DFT results

Crystal  Space group  Case  Functional  Remark  Result  experiment
GeSb2Se4  -  two-dimensional structure  PBE+D2  doubtful  E_vac − E_VBM 5.6 eV  -
rhombohedral MgZn5O6  No. 146  -  PBE  -  unit-cell parameter a 5.694 Å; cell length c 15.86 Å; density ρ 5.005 g/cm3; ⟨d_NN⟩ 1.996 Å; shortest O nearest-neighbour distance 1.984 Å; maximum first-shell O–neighbour separation r_max 2.021 Å  -
2H-germanium carbide  -  at 3 GPa  PBE  -  calculated VBM–CBM gap 2.4 eV  -
2H-SiGe  -  -  LDA  without LO-TO splitting  maximum zone-center phonon frequency (no LO-TO splitting) 409 cm⁻¹  Si0.5Ge0.5 (diamond-type random alloy, Fd-3m): highest zone-centre phonon = 490 cm⁻¹ (film, 300 K, Raman scattering)
HfTiN2  P-6m2  -  RPBE  doubtful  ⟨v_F⟩ 4.299 10⁵ m/s  -
hexagonal InAlS3  No. 194  -  SevenNet-0 (machine-learned potential)  -  minimum optical phonon frequency ω_min at the Γ point (imaginary modes negative) 50.10 cm⁻¹  -
HfSSe  -  two-dimensional structure  PBEsol  -  ⟨d_NN⟩ 2.568 Å; height difference Δz between the highest and lowest atoms 3.011 Å; unit-cell parameter a 3.648 Å; mean distance d_avg of the 6 nearest atoms from the Hf site 2.591 Å  -
trigonal LaLuO3 (lanthanum lutetium oxide)  No. 156  -0.8% uniaxial strain along [0001]  PBE  -  strain energy 0.385 meV per atom; uniaxial stress (+ tensile, − compressive) -0.861 GPa  -
TaNb  Pm-3m  at 4 GPa  PBE  -  V/N 18 A^3/atom  -
rhombohedral SnCdSeTe  No. 160  -  LDA  -  density of states N(E) averaged over approximately E_F ± 0.2 eV 0.178 states/eV per atom; ⟨v_F⟩ 5.136 10⁵ m/s  -
tetragonal Zr2N2O  No. 139  -  PBE  -  density ρ 4.188 g/cm3; ⟨d_NN⟩ 2.048 Å; unit-cell parameter a 4.027 Å; cell length c 11.08 Å; mean distance d_avg of the 4 nearest atoms from the Zr site 2.117 Å  -
Mo6Co7  R-3m  -  WC  -  density of states N(E) averaged over approximately E_F ± 0.4 eV 1.164 states/eV per atom; spin polarization near the Fermi level -5.05 %; maximum atom-resolved spin moment 0.964 μ_B  -